Calculated properties

orthorhombic RuCo5Al6(010) surface (space group No. 65), slab thickness = 6.0 Å / HSE06 (remark: doubtful: it includes the strain energy of another functional's geometry) / surface energy: 2.7 J m-2
D022 VAl3, substitutional palladium on the vanadium site (Pd_V), substitution level 1/9 / optB88-vdW (remark: doubtful: it includes the strain energy of another functional's geometry) / substitutional energy: 0.1 eV
triclinic AuGaTe3 (space group No. 2) / PBEsol / a: 6.623 Å / b lattice parameter: 6.968 Å / lattice parameter c: 7.080 Å / mass per unit volume: 7.478 g/cc / mean nearest-neighbour distance: 2.641 Å / minimum interatomic distance: 2.614 Å
orthorhombic Hf3Ti2In(010) surface (space group No. 65), slab thickness = 13.2 Å / LDA / electron work function: 3.6 eV
MgLaSn (space group P4/nmm) / PBEsol / bulk modulus B_0: 56 GPa
ε-MoO3, substitutional gold on the molybdenum site (Au_Mo), substitution level 1/8 / HSE06 / calculated largest E_g near the Fermi energy: 1.915 eV / calculated electronic gap between occupied and empty levels: 1.915 eV / total magnetic moment per cell: 1 μ_B / largest single-site spin moment (m_max): 0.886 μ_B [expt.: undoped MoO3 (orthorhombic alpha-MoO3, Pnma): band gap = 3.2 eV]
hexagonal Ca2RhIn3 (space group No. 194) / r²SCAN / near-Fermi-level density of states (DOS, window half-width ≈ 0.4 eV): 0.473 states/eV per atom
trigonal Ta2NbWC2 (space group No. 156) / LDA / calculated VBM–CBM gap: 0.0 eV
orthorhombic BaAg2HfSe4(100) surface (space group No. 23), slab thickness = 10.0 Å / PBEsol / calculated direct band gap: 0.642 eV
4H-ZnS (space group No. 186), substitutional scandium on the zinc site (Sc_Zn) (site 2 of 2), substitution level 1/16 / HSE06 (remark: doubtful: it includes the strain energy of another functional's geometry) / substitutional energy: -0.2 eV
orthorhombic Ca2Zn3Ge(110) surface (space group No. 26), slab thickness = 7.6 Å / PBEsol / near-Fermi-level density of states (DOS, window half-width ≈ 0.2 eV): 0.613 states/eV per atom
Hf4ZrTiN6 (space group P3), neutral Hf vacancy (site 1 of 2), 36-atom cell, from the pure elements / r²SCAN / formation energy: 3.5 eV
monoclinic SrCeI4(100) surface (space group No. 15), slab thickness = 4.2 Å / PBEsol / spin polarization around the Fermi energy: 99.87 % / largest single-site spin moment (m_max): 1.526 μ_B
trigonal Pt8Ag(0001) surface (space group No. 162), slab thickness = 6.8 Å / EAM (force field) / surface energy: 2.3 J m-2
orthorhombic PbHg4Se5(100) surface (space group No. 44), slab thickness = 6.6 Å / PBEsol / surface energy: 0.2 J m-2
Mo2Si3C5 (space group Imm2), (010) surface, 22.9 Å film / PBEsol / surface energy: 1.6 J m-2